Simulation summary

[hybrid DFT (HSE06)] tetragonal barium dioxide: computed smallest direct gap = 3.854 eV
[DFT (PBEsol)] anatase-type zirconium oxide: calculated density = 4.840 g/cm3, avg. NN distance r_NN = 2.061 angstrom, cell length a = 3.990 angstrom, c lattice constant = 10.62 angstrom, closest interatomic contact involving zirconium = 2.061 angstrom [measured: ZrO2 (phase not stated): density 5.76 g/cm³]
[DFT (PBEsol)] Rb2Ge2Cl3Br3 (space group P-4m2): CBM effective mass = 0.08 m0
[SevenNet-l3i5 (machine-learned potential)] hexagonal MoN (molybdenum mononitride) (space group P63/mmc), under biaxial strain of +1.6% in the (0001) plane: atomic volume = 10.4 Å³ per atom [measured: unstrained MoN (P63mc): volume 10.01 Å³/atom (diffraction)]
[TPSS] rhombohedral ordered W0.5Mo0.5 (space group R-3m): average DOS within approximately ±0.2 eV of the Fermi level = 0.749 states/eV per atom, mean Fermi speed = 6.878 10⁵ m/s
[PET-OMat-S (machine-learned potential)] LuScMn2O6 (space group P-3m1) (remark: without LO-TO splitting): highest optical phonon frequency at Γ = 726 1/cm
[DFT (PBE)] Mg4SeTe3 (space group P3m1), +1% biaxial strain in the (0001) plane: strain energy = 1.208 meV atom⁻¹, ⟨σ_∥⟩ (tension positive) = 0.603 GPa
[DFT (PBE)] rhombohedral CoNi2Cu (space group R3m), uniaxial [11-20] strain of +2.4%, laterally clamped: avg. NN distance r_NN = 2.483 angstrom, d_min(Ni–first shell) = 2.460 angstrom, distance from Ni to its farthest first-shell neighbor = 2.557 angstrom
[DFT (PBE)] Ca4Al6O12S (space group I-43m): Hill-averaged shear modulus G_H = 30.81 GPa, polycrystalline Young's modulus (Hill) = 82.86 GPa, C11 = 119.2 GPa, C12 = 73.79 GPa, C44 = 37.78 GPa
[DFT (PBEsol)] rhombohedral ordered Hf0.5Zr0.5O2 (space group R-3m): computed smallest direct gap = 3.666 eV
[DFT (PBE)] Mn2Fe3Co3 (space group Pmm2), +3.6% uniaxial strain along [100] (remark: doubtful): net magnetic moment μ = 0.40 μB/atom
[DFT (PBEsol)] cubic CsBr (caesium bromide) (space group Pm-3m), fixed TlBr cell: C44 = 33.72 GPa, VRH Poisson's ratio = 0.303, longitudinal wave velocity of the polycrystalline aggregate = 3.709 km/s, polycrystalline transverse sound velocity = 1.973 km/s, Debye characteristic temperature from elastic data = 211.6 K [measured: unstrained CsBr (CsCl type, Pm-3m): Poisson's ratio 0.263 (single crystal, 286 K, Hill average of single-crystal constants, ultrasonic pulse), longitudinal speed of sound 2.491 km/s (single crystal, 286 K, Hill average of single-crystal constants, ultrasonic pulse), transverse speed of sound 1.413 km/s (single crystal, 286 K, Hill average of single-crystal constants, ultrasonic pulse), Debye temperature 118 K (298 K, diffraction, X-ray Debye-Waller factors)]